Calculated properties

PbSe (P21/m), at 1.5 GPa / DFT-HSE06 / computed band-gap energy 0.72 eV [experiment: PbSe (phase not stated) at ambient pressure: band gap = 0.26 eV (298 K, direct, at L, optical absorption)]
VNbY2O8 (#82) / DFT-HSE06 / ΔEf -3.26 eV atom⁻¹
LaAgOSe (P4/nmm), +2% uniaxial strain along [001], other dimensions held / DFT (LDA) / computed band-gap energy 1.00 eV
VNb3Ta2 (#166) / DFT-r2SCAN / near-Fermi-level density of states (DOS, window half-width ≈ 0.4 eV) 0.979 states/eV per atom / highest Γ-point phonon frequency of the simulation cell 360.7 cm^-1 / enthalpy of mixing ΔH_mix from the Fd-3m end members TaV2 and TaNb2 20.69 meV atom⁻¹
W2PtCoP4 (#164) / DFT-PBEsol / cell volume per atom 13.8 A^3/atom
AuBrCl (#11) / vdW-DF-cx / near-Fermi-level density of states (DOS, window half-width ≈ 0.2 eV) 0.737 states/eV per atom
LaBa2SbO6 (#225) / DFT-r2SCAN / cell volume per atom 16.3 A^3/atom
VKF2Cl2 (#123) / PBEsol+DMFT / maximum PM-phase persistent d-shell moment 1.984 Bohr magnetons / largest instantaneous d-electron local moment 2.134 Bohr magnetons
HgSn2MgTe4 (#10) / PET-OMat-S (machine-learned potential) / lowest q = 0 optical phonon frequency ν_opt (minus sign if imaginary) 21.63 cm^-1
Ga3InS2Se4 (#1) / DFT-PBEsol / G_Hill 18.40 GPa / Young's modulus (Voigt–Reuss–Hill average) 45.74 GPa / highest Γ-point phonon frequency of the simulation cell 375.3 cm^-1 / enthalpy of mixing ΔH_mix from the Imm2 end members Ga2SSe2 and In2SSe2 3.170 meV atom⁻¹ / Poisson's ratio (Voigt–Reuss–Hill average) 0.242 / isotropic aggregate VP 3.373 km/s
SbTeSe (#12) / rSCAN / computed band-gap energy 0.21 eV
AlCd2LiO4 (#121) / DFT-PBEsol / G_Hill 28.59 GPa / Young's modulus (Voigt–Reuss–Hill average) 77.73 GPa / C11 109.7 GPa / C12 72.14 GPa / C13 87.98 GPa
SrMg2P2 (P-3m1) / DFT-r2SCAN / C33 109.6 GPa / C44 49.32 GPa / Poisson's ratio (Voigt–Reuss–Hill average) 0.194 / isotropic aggregate VP 6.475 km/s / isotropic aggregate VS 3.989 km/s / Debye temperature derived from elastic moduli 459.6 K
Mn2La4Ca2ON (#139) / DFT-r2SCAN / near-Fermi-level density of states (DOS, window half-width ≈ 0.2 eV) 0.823 states/eV per atom / spin polarization near EF -11.17 % / largest on-site spin moment 4.742 Bohr magnetons
Pt5SnSb (P4/mmm) / DFT-PBEsol / ΔEf -0.31 eV atom⁻¹
AlBrI2 (#2) / HSE06+BSE / exciton binding energy (lowest direct state) 1.318 eV / E_opt (first bright exciton) 3.487 eV / RI at 589 nm (incl. excitons) 1.996
SnTe2 (#14) / DFT (LDA) / cell volume per atom 33.9 A^3/atom
ZnSe (#194) / r²SCAN+D3(BJ) / cell volume per atom 18.6 A^3/atom [experiment: ZnSe (F-43m): volume = 22.55 Å³/atom (diffraction)]
Al4GaAs5 (#119) / PET-OMAD-S+D3(BJ) (machine-learned potential) / ΔEf -0.34 eV atom⁻¹
cubic AlSb, +2% biaxial strain in the (111) plane, other dimensions held / DFT-r2SCAN / average nearest-neighbour interatomic distance 2.697 Å / minimum first-shell distance around Sb 2.697 Å / maximum first-shell Sb–neighbour separation r_max 2.719 Å
TlNaTe2 (#166) / BEEF-vdW / near-Fermi-level density of states (DOS, window half-width ≈ 0.2 eV) 0.624 states/eV per atom / average vF 3.028 10⁵ m/s
In4Au2Ni (#166) / DFT-r2SCAN / cell volume per atom 21.4 A^3/atom
ScYSe2O6F2 (#6) / DFT-r2SCAN / density ρ 3.801 g/cm3 / average nearest-neighbour interatomic distance 1.836 Å / cell length a 4.248 Å / b-axis length 6.841 Å / c 6.420 Å / angle between the a and c axes of the conventional cell 94.61 deg
Ga2MgO4 (#63) / MACE-MPA-0+D3(BJ) (machine-learned potential) / K0 188 GPa [experiment: Ga2MgO4 (spinel, Fd-3m): bulk modulus = 192 GPa (derived from measured elastic constants)]
MoTaN2 (#36) / MS0 / ΔEf -0.68 eV atom⁻¹
Cd4SSe2Te (R3m), +2% biaxial strain in the (10-10) plane / MACE-MPA-0 (machine-learned potential) / cell volume per atom 31.4 A^3/atom
Al5Ga2As2Sb5 (#160) / DFT-r2SCAN / hole eff. mass (directional harmonic avg.) 0.168 m_e
BAl3N3P (#38) / AM05 / computed band-gap energy 0.66 eV
Nb3TaC3 (#160) / MACE-MPA-0 (machine-learned potential) / G_Hill 73.88 GPa / Young's modulus (Voigt–Reuss–Hill average) 203.8 GPa / C11 484.0 GPa / C12 195.6 GPa / C13 190.0 GPa / C33 417.7 GPa
Sc3Na2RbSe6 (#8) / DFT-PBEsol / ΔEf -1.56 eV atom⁻¹
Ca2As (#139) / DFT-PBEsol / near-Fermi-level density of states (DOS, window half-width ≈ 0.4 eV) 0.309 states/eV per atom / highest Γ-point phonon frequency of the simulation cell 266.9 cm^-1
TiHfN2O (#107) / BLYP+U / cell volume per atom 16.5 A^3/atom